DFT results

- In3Al3N5Sb (space group P3m1): PET-MAD-S 1.6 (machine-learned potential) C$_{11}$ 208.3 GPa, C$_{12}$ 94.90 GPa, C$_{13}$ 26.55 GPa, C$_{33}$ 154.5 GPa, C$_{44}$ -23.65 GPa
- zinc orthotitanate (Zn$_{2}$TiO$_{4}$) (space group P4$_{3}$22), +0.75% isotropic strain within the (001) plane: DFT-PBEsol strain energy per atom 0.606 meV atom⁻¹, average of the two in-plane principal stresses (tension taken as positive) 1.359 GPa
- ordered TaPdGe$_{0.5}$Si$_{0.5}$ (space group Pmc2$_{1}$): r2SCAN+rVV10 mean atomic volume 15.2 A^3/atom
- Ag12 Au1 In3 (space group P4/mmm): DFT-r2SCAN formation energy -0.05 eV atom⁻¹
- Ba1 Mn2 P1 Sb1 (space group I4mm), FM spin arrangement: DFT (LDA) electronic density of states near the Fermi level (within about 0.4 eV) 0.776 states/eV per atom, spin polarization ratio near the Fermi energy -23.08 %, highest spin magnetic moment among all atomic sites 1.617 μB
- L12 trinickel aluminide: WC (remark: doubtful: the smearing may have much effect on the result) electronic density of states near the Fermi level (within about 0.2 eV) 1.082 states/eV per atom, Fermi velocity averaged over the Fermi surface 2.175 10⁵ m/s, spin polarization ratio near the Fermi energy -16.55 %, highest spin magnetic moment among all atomic sites 0.142 μB; vs measured: ordered moment = 0.075 μB (cubic Cu3Au type (L1_2), for Ni, magnetisation)
- magnesium dichloride (MgCl$_{2}$), 2D sheet, under an in-plane biaxial strain of +0.5%: WC valence band maximum below the vacuum level 8.30 eV
- CaMgCo2Si2 (space group P-3m1), at 9 GPa: PBEsol+SOC electronic density of states near the Fermi level (within about 0.2 eV) 0.645 states/eV per atom, highest spin magnetic moment among all atomic sites 0.201 μB, maximum absolute local orbital moment 0.003 μB
- ordered BeAl$_{0.5}$Ga$_{0.5}$SiAs$_{3}$ (space group P1): DFT-PBEsol mean atomic volume 20.1 A^3/atom
- strontium aluminate (SrAl$_{2}$O$_{4}$) (space group P2$_{1}$), -0.5% isotropic strain within the (010) plane: DFT-r2SCAN median of the energy distribution of optical transitions 11.83 eV, strain energy per atom 0.447 meV atom⁻¹, average of the two in-plane principal stresses (tension taken as positive) -0.813 GPa
- Ag1 Cs1 Se1 (space group Cmcm): PBEsol0 theoretical lowest direct bandgap 3.412 eV
- Fe4 Ga1 Ni2 Zn1 (space group P$\bar{4}$m2): DFT-PBEsol mean atomic volume 11.3 A^3/atom
- In8Al2P8BiSb (space group Pm): PET-OMat-S (machine-learned potential) mean atomic volume 27.4 A^3/atom
- Au2 Hf1 (space group I4/mmm), pressure: 6 GPa: SevenNet-l3i5 (machine-learned potential) (remark: without LO-TO splitting) highest Γ-point phonon frequency 141 cm-1
- Ga2 Ir1 Ni2 Pt1 Ti2 (space group P$\bar{4}$m2), fixed Ti$_{2}$IrPtNi$_{2}$Al$_{2}$ cell: BLYP electronic density of states near the Fermi level (within about 0.2 eV) 0.839 states/eV per atom
- thiourea phase V (CH$_{4}$N$_{2}$S), pressure: 2 GPa: rVV10 mean atomic volume 9.5 A^3/atom; vs measured: CH4N2S (Pnma) at ambient pressure: volume = 11.27 Å³/atom (diffraction)
- Al3 Ni2 Ru3 Ti2 (space group P4mm): DFT-PBEsol theoretical band-gap energy 0.00 eV
- Co2 In4 Y3 (space group P$\bar{6}$): DFT-HSE06 theoretical band-gap energy 0.00 eV
- Co3PdTe8 (space group C2/m), -1.6% uniaxial strain along [010]: DFT-PBEsol mean atomic volume 22.1 A^3/atom
- ordered Al$_{0.75}$In$_{0.25}$PS$_{3}$Se (space group P1), fixed Al$_{3}$GaP$_{4}$S$_{12}$Se$_{4}$ cell: DFT-r2SCAN ⟨d$_{NN}$⟩ 2.118 Å, ⟨d⟩ from the In site to its 4 NNs 2.506 Å
- Ni1 Pt1 W2 (space group I4/mmm): MACE-MPA-0 (machine-learned potential) G$_{Hill}$ 114.7 GPa, aggregate Young's modulus Y (VRH) 306.4 GPa, highest zone-center phonon frequency of the computed cell 199.2 cm-1, energy difference ΔE with respect to the Pmmm ordered configuration 5.872 meV atom⁻¹, polycrystalline Poisson's ratio ν (Hill average) 0.336, longitudinal wave speed c$_{L}$ in a polycrystal 5.118 km/s
- S2 Sc2 Te1 (space group Immm), +3% biaxial (001) strain at constant perpendicular cell length: GW (G0W0@r2SCAN) theoretical band-gap energy 2.39 eV
- Bi3 Ca7 O2 (space group I4/mmm), +0.8% isotropic strain within the (001) plane: MS-PBEl theoretical band-gap energy 0.00 eV
- Co1 Cr1 Mn2 (space group Fm$\bar{3}$m), +2.4% isotropic strain within the (110) plane: DFT-PBEsol (remark: doubtful) net magnetization 1.21 μB per atom
- Br1 Cs2 I3 Sn1 (space group I4mm): OFR2 theoretical lowest direct bandgap 1.052 eV
- Fe3AlN4 (space group R3m), +2.4% biaxial strain in the (0001) plane: DFT-PBEsol (remark: doubtful) strain energy per atom 13.85 meV atom⁻¹
- N2 Si1 (space group Pa$\bar{3}$), uniaxial strain ε = +2.4% along [001]: DFT-HSE06 conduction-band effective mass 0.59 m0
- Hf3 Sb2 Sc1 (space group P$\bar{4}$m2): PET-OMat-S (machine-learned potential) C$_{11}$ 108.8 GPa, C$_{12}$ 73.53 GPa, C$_{13}$ 83.19 GPa, C$_{33}$ 203.7 GPa, C$_{44}$ -9.76 GPa
- Cu1 Pt1 (space group Pm$\bar{3}$m): CHGNet 0.3.0 (machine-learned potential) (remark: doubtful: the cell is unstable against strain in DFT) C$_{11}$ 145.2 GPa, C$_{12}$ 184.1 GPa, C$_{44}$ 49.75 GPa
- Pb4 Se2 Sn1 Te3 (space group Imm2), +3% isotropic strain within the (010) plane: DFT-PBEsol conduction-band effective mass 0.13 m0
- TiNb3Co7Al (space group R3m): PET-OMat-S (machine-learned potential) C$_{44}$ 85.37 GPa, polycrystalline Poisson's ratio ν (Hill average) 0.272, longitudinal wave speed c$_{L}$ in a polycrystal 6.293 km/s, transverse acoustic velocity v$_{T}$ in polycrystalline form 3.523 km/s, Θ$_{D}$ (elastic) 497.5 K
- Co3 Ni2 Pd1 Pt2 (space group Pmmm), uniaxial strain ε = +2.4% along [001]: DFT-r2SCAN first-shell Pt bond distance (max.) 2.725 Å, average Poisson strain -0.792 %